Compound; Symmetry; Method; Result; lab value
Sr4Fe4O11; Cmmm; r2SCAN+U; volume 12.2 Å3/atom; volume 12.17 Å³/atom (diffraction)
Tl2BrCl; P21/m; r2SCAN+rVV10; calculated minimum direct band gap 2.61 eV; -